Pb<sub>2</sub>Cd<sub>2</sub>S<sub>3</sub>Te [No. 8], -0.8% uniaxial strain along [010]; DFT (r2SCAN); volume: 26.1 Å^3/atom
MgZn2C3N6 [C2/m]; DFT-LDA (remark: doubtful: it includes the strain energy of another functional's geometry); E<sub>mix</sub> (ref. MgCN<sub>2</sub> and ZnCN<sub>2</sub>, both R-3m): 1.365 meV/atom
Zr-Ti-Cu-In compound ZrTiCuIn [No. 99]; DFT (PBEsol); elastic constant C<sub>33</sub>: 152.4 GPa; elastic constant C<sub>44</sub>: 72.09 GPa; intraband plasma frequency ω<sub>p</sub> (isotropic average): 3.593 eV; bare in-plane plasma frequency ω<sub>p</sub>,ab: 3.819 eV; intraband plasma frequency ω<sub>p</sub> (E ∥ c): 3.090 eV; direction-averaged resistivity scaling figure of merit (ρ<sub>0λ</sub>): 13.63 10⁻¹⁶ Ω m²
BN [F-43m]; DFT (PBEsol) (remark: without LO-TO splitting); maximum zone-center phonon frequency (no LO-TO splitting): 1051 1/cm [expt.: highest zone-centre phonon = 1056 cm⁻¹ (zinc blende (cubic), Raman scattering)]
La-Ag-Zn compound La<sub>2</sub>Ag<sub>3</sub>Zn [No. 8]; DFT (r2SCAN); ρ(300 K): 55.2 micro-ohm cm
zirconium hafnium carbide ZrHf<sub>2</sub>C<sub>2</sub> [No. 71]; DFT (PBEsol) (remark: without LO-TO splitting); maximum zone-center phonon frequency (no LO-TO splitting): 599 1/cm
tantalum molybdenum carbide TaMoC<sub>2</sub> [No. 174], on the lattice of TaNbC2; DFT (r2SCAN); basal-plane resistivity due to electron-phonon scattering at room temperature: 99.38 micro-ohm cm; phonon-limited resistivity along the c axis at room temperature: 119.5 micro-ohm cm; EPC constant λ: 0.998; electron mean free path λ (300 K): 2.145 nm
ScAgSiSn [No. 47]; DFT (PBEsol); isotropic Poisson ratio (VRH): 0.333; polycrystalline longitudinal elastic wave velocity v<sub>l</sub>: 4.539 km/s; speed of sound (shear waves, polycrystal): 2.270 km/s; θ<sub>D</sub> from elastic constants: 286.2 K
Y-Zr-Rh compound YZr<sub>2</sub>Rh [No. 99]; hybrid DFT (HSE06) (remark: doubtful: it relaxed to a cell whose proportions differ from the given one's by over 8%); min. optical phonon freq. at Γ (imag. as negative): 70.49 1/cm
ZrNi6Al [P4/mmm]; AM05; density of states within about 0.2 eV of the Fermi energy: 0.750 states/eV per atom
Na-Bi compound NaBi<sub>2</sub> [No. 227]; DFT (PBEsol) (remark: doubtful); density of states within about 0.2 eV of the Fermi energy: 0.630 states/eV per atom
yttrium gold selenide YAuSe<sub>2</sub> [No. 166]; DFT (PBEsol); elastic constant C<sub>13</sub>: 50.50 GPa; elastic constant C<sub>33</sub>: 173.7 GPa; elastic constant C<sub>44</sub>: 1.37 GPa; isotropic Poisson ratio (VRH): 0.432
CuGePSe [No. 160], on the lattice of CuGePS; SevenNet-0 (machine-learned potential) (remark: without LO-TO splitting); maximum zone-center phonon frequency (no LO-TO splitting): 318 1/cm
Pd-In compound Pd<sub>2</sub>In<sub>3</sub> [No. 164], -1.2% uniaxial strain along [0001]; DFT (r2SCAN); density of states within about 0.2 eV of the Fermi energy: 0.283 states/eV per atom; strain-induced change in total energy: 1.300 meV/atom; longitudinal stress in uniaxial tension (+) or compression (−): -1.469 GPa
MoNi3 [P63/mmc]; DFT (r2SCAN); calculated density: 9.751 g/cm³; mean distance to the closest neighbouring atom: 2.512 angstrom; lattice constant a: 5.028 angstrom; cell parameter along the c axis: 4.232 angstrom; mean bond length between the Ni site and its 12 nearest neighbours: 2.540 angstrom
Al<sub>6</sub>N<sub>2</sub>P<sub>2</sub>SbAs [No. 1]; DFT-LDA (remark: doubtful: it includes the strain energy of another functional's geometry); ΔH<sub>f</sub>: -0.68 eV atom⁻¹